PBEsol run on orthorhombic ZnGeN2 (Pna21), +2% uniaxial strain along [100] (remark: without LO-TO splitting) finished: top optical phonon = 754 cm-1; vs lab value: unstrained ZnGeN2 (Pna21): highest zone-centre phonon 785.9 cm⁻¹ (single crystal, polarized micro-Raman)
MACE-MPA-0 (machine-learned potential) run on monoclinic Na2HgSiS3Te (Cm) (remark: without LO-TO splitting) finished: top optical phonon = 499 cm-1
PET-MAD-S 1.6 (machine-learned potential) run on tetragonal Ba2SrAu (P4/mmm) (remark: without LO-TO splitting) finished: top optical phonon = 85 cm-1
GAM run on hexagonal RbAgS (P63/mmc) (remark: without LO-TO splitting) finished: top optical phonon = 150 cm-1
PBEsol run on tetragonal V7Mo (I4/mmm) (remark: without LO-TO splitting) finished: top optical phonon = 285 cm-1
PBEsol run on monoclinic ordered Ga0.5Al0.5BP2 (Pm), ε_biax = -1.6% in the (100) plane (remark: without LO-TO splitting) finished: top optical phonon = 735 cm-1
r2SCAN run on scheelite-type yttrium vanadate, uniaxially strained by -1% along [001] (remark: without LO-TO splitting) finished: top optical phonon = 849 cm-1; vs lab value: unstrained YVO4 (I41/a): highest zone-centre phonon 828 cm⁻¹ (Raman scattering)
r2SCAN run on L12 FeCu3 (Pm-3m) (remark: not the ground state; without LO-TO splitting) finished: top optical phonon = 252 cm-1
HSE06 run on tetragonal NbPd4 (I4/m), (001)-plane biaxial strain: -1.5%, cell clamped out of plane (remark: without LO-TO splitting) finished: top optical phonon = 218 cm-1
r2SCAN run on tetragonal ordered ZnS0.2Te0.8 (I-4) (remark: without LO-TO splitting) finished: top optical phonon = 281 cm-1
PBEsol run on Heusler HfCo2Ga, uniaxially strained by -3% along [111] (remark: without LO-TO splitting) finished: top optical phonon = 248 cm-1
HSE06 run on tetragonal La2AsN (P4/mmm) (remark: without LO-TO splitting) finished: top optical phonon = 210 cm-1
BEEF-vdW run on tetragonal ordered Mg0.5Cd0.5Se (P4/mmm) (remark: without LO-TO splitting) finished: top optical phonon = 163 cm-1
HSE06 run on tetragonal LaCoSn5 (P4/mmm) (remark: without LO-TO splitting) finished: top optical phonon = 171 cm-1
HSE06 run on tetragonal In4GaNAs4 (I-4) (remark: without LO-TO splitting) finished: top optical phonon = 489 cm-1
PBEsol run on Ga5P3As2 (Cm), at 2 GPa (remark: without LO-TO splitting) finished: top optical phonon = 379 cm-1
PBEsol run on tetragonal PdNi2Sn (P4/mmm) (remark: without LO-TO splitting) finished: top optical phonon = 250 cm-1
PET-OMAD-S (machine-learned potential) run on tetragonal Cu2HgTiTe4 (I-42m) (remark: without LO-TO splitting) finished: top optical phonon = 285 cm-1
r2SCAN run on Al2S2Te (I41md) (remark: without LO-TO splitting) finished: top optical phonon = 480 cm-1
r2SCAN run on tetragonal ordered TaNbGe0.5Si0.5 (P4mm), in the unit cell of Ta2Zr2GeSi (remark: without LO-TO splitting) finished: top optical phonon = 352 cm-1
PBEsol run on cubic ZrNi4Cu (F-43m) (remark: without LO-TO splitting) finished: top optical phonon = 409 cm-1
PBEsol run on trigonal CrTiSi3C5 (P3m1), ε_biax = +1% in the (0001) plane (remark: without LO-TO splitting) finished: top optical phonon = 803 cm-1
r2SCAN run on tetragonal ordered BeMg0.5Hg0.5Se2 (I-4), in the unit cell of Be2CdHgSe4 (remark: without LO-TO splitting) finished: top optical phonon = 480 cm-1
vdW-DF2 run on tetrataenite (NiFe), ε_biax = +1.5% in the (110) plane (remark: without LO-TO splitting) finished: top optical phonon = 247 cm-1
PBEsol run on tetragonal Ga4AlN4As (I-4m2) (remark: without LO-TO splitting) finished: top optical phonon = 654 cm-1
HSE06 run on trigonal BaIrRhO6 (P312), uniaxially strained by -1% along [0001] (remark: without LO-TO splitting) finished: top optical phonon = 728 cm-1
PBEsol run on monoclinic ordered In0.75Al0.25Sb (Pm), in the unit cell of Ga3AlSb4 (remark: without LO-TO splitting) finished: top optical phonon = 370 cm-1
PBEsol run on orthorhombic PtCd2 (Cmcm) (remark: without LO-TO splitting) finished: top optical phonon = 171 cm-1
MACE-MPA-0 (machine-learned potential) run on cubic MnPd2Pb (Fm-3m), in the unit cell of MnPd2Sn (remark: without LO-TO splitting) finished: top optical phonon = 164 cm-1
PET-OMat-S (machine-learned potential) run on tetragonal Ta5V (P4/mmm), uniaxially strained by +1.5% along [110] (remark: without LO-TO splitting) finished: top optical phonon = 192 cm-1
PBEsol run on rhombohedral ordered Mg0.4Cd0.4Hg0.2Te (R3m), at a pressure of 3 GPa (remark: without LO-TO splitting) finished: top optical phonon = 290 cm-1
rev-vdW-DF2 run on tetragonal ordered In0.5Al0.5P0.25As0.75 (P-4m2) (remark: without LO-TO splitting) finished: top optical phonon = 363 cm-1